Computed values

Cs2AgInCl6 double perovskite by r²SCAN+rVV10 → V/N 28.3 Å^3/atom; vs observed: volume 28.68 Å³/atom (213 K, diffraction)
cubic Cs2Pb2O3 (No. 199) by DFT (PBE) → V/N 28.8 Å^3/atom
Co2Al4Si (C2/m) by r2SCAN meta-GGA → V/N 13.6 Å^3/atom
rhombohedral V2(BO3)(CO3) (No. 155) by DFT (PBE) → V/N 9.5 Å^3/atom
K2S (P63/mmc) by r²SCAN+rVV10 → V/N 27.6 Å^3/atom; vs observed: K2S (Fm-3m): volume 33.65 Å³/atom (diffraction)
Mg3Ag (P63/mmc) by r2SCAN meta-GGA → V/N 19.8 Å^3/atom
trigonal RbCr(SeO4)2 (No. 147) by r2SCAN meta-GGA → V/N 15.2 Å^3/atom
monoclinic Sr2Ni3Sb2O12 (No. 12) by r2SCAN meta-GGA → V/N 13.4 Å^3/atom
monoclinic ordered HfI0.5Br1.5 (No. 8) by r²SCAN+rVV10 → V/N 27.0 Å^3/atom
cubic RaO (No. 225) by r2SCAN meta-GGA → V/N 23.5 Å^3/atom
trigonal RbBaTa2S6 (No. 164) by r2SCAN meta-GGA → V/N 24.8 Å^3/atom
tetragonal LiScO2 (No. 141) by r²SCANh → V/N 10.1 Å^3/atom
MnZrV2O8 (P2) by r²SCAN+U → V/N 10.5 Å^3/atom
triclinic LiBe(SO4)F (No. 2) by HSE06 hybrid DFT → V/N 11.2 Å^3/atom
tetragonal Cs2FeAuCl6 (No. 139) by r²SCAN+U+rVV10 → V/N 27.1 Å^3/atom
BiB2O3F3 (R3) by HSE06 hybrid DFT → V/N 11.2 Å^3/atom
tetragonal CaLaCoO4 (No. 129), ISPIN = 1 by r2SCAN meta-GGA → V/N 12.2 Å^3/atom
BiFeO3 (R-3) by r²SCAN+U → V/N 15.6 Å^3/atom; vs observed: BiFeO3 (R3c): volume 12.40 Å³/atom (10 K, diffraction)
HfNiIr (Pnma) by r2SCAN meta-GGA → V/N 15.1 Å^3/atom
tetragonal K2Nb2O5F (No. 123) by r2SCAN meta-GGA → V/N 13.1 Å^3/atom
tetragonal Ba3FeS5 (No. 140) by r²SCAN+rVV10 → V/N 26.4 Å^3/atom; vs observed: Ba3FeS5 (Pnma): volume 27.94 Å³/atom (diffraction)
hexagonal LiMn6Ga2Ge4 (No. 191) by DFT (PBE) → V/N 14.4 Å^3/atom
monoclinic ordered Ba0.5Sr0.5HgO2 (No. 12) by r2SCAN meta-GGA → V/N 22.0 Å^3/atom
Cs2KNiO3 (P21/m) by r2SCAN meta-GGA → V/N 24.2 Å^3/atom